Simulation summary

rhombohedral NbP6O12 in R-3, biaxial ε∥ = +1.2%, (0001) plane
functional: rev-vdW-DF2
average volume per atom: 15 Å³/atom

trigonal Mo2AgLuO8 in P-3m1
functional: r²SCAN+rVV10
average volume per atom: 16 Å³/atom

rhombohedral Ni2AsI in R3m, pressure: 0.5 GPa
functional: rev-vdW-DF2
average volume per atom: 20 Å³/atom

orthorhombic Al5N3PAs in Imm2
functional: HSE06
average volume per atom: 14 Å³/atom

cubic Ag3AsSe4 in P-43m
functional: PET-MAD-S 1.6 (machine-learned potential)
average volume per atom: 26 Å³/atom

Sb2Se2Te in R-3m, -2% uniaxial strain along [0001]
functional: rVV10
average volume per atom: 30 Å³/atom
experimental value: unstrained Sb2Se2Te (R3m): volume = 28.79 Å³/atom (diffraction)

TaTi3 in I4/mmm
functional: TPSS
average volume per atom: 17 Å³/atom

monoclinic Al2HfF8 in C2/m
functional: SevenNet-0 (machine-learned potential)
average volume per atom: 14 Å³/atom

infinite-layer NiLaO2
functional: LDA
average volume per atom: 12 Å³/atom

trigonal TaCs2Br6 in P-3m1
functional: LDA
average volume per atom: 30 Å³/atom

tetragonal HfCs2ClBr5 in I4mm
functional: rev-vdW-DF2
average volume per atom: 34 Å³/atom

triclinic C10H2F4O2S in P-1, pressure: 2 GPa
functional: r²SCAN+D4
average volume per atom: 10 Å³/atom
experimental value: C10H2F4O2S (P-1) at ambient pressure: volume = 11.88 Å³/atom (120 K, diffraction)

CuAl2-type In2Ag
functional: PBEsol
average volume per atom: 22 Å³/atom
experimental value: volume = 22.17 Å³/atom (diffraction)

Re3Pt12Cu in P4/mmm
functional: PET-OMat-S (machine-learned potential)
average volume per atom: 15 Å³/atom

Ba2Si3O8 in P21, -1.5% biaxial strain in the (001) plane
functional: PBEsol
remark: doubtful: the cell isn't fully relaxed
average volume per atom: 15 Å³/atom
experimental value: unstrained Ba2Si3O8 (P21): volume = 15.67 Å³/atom (diffraction)

tetragonal CoPtSr2Si2 in P-4m2
functional: r²SCAN
average volume per atom: 24 Å³/atom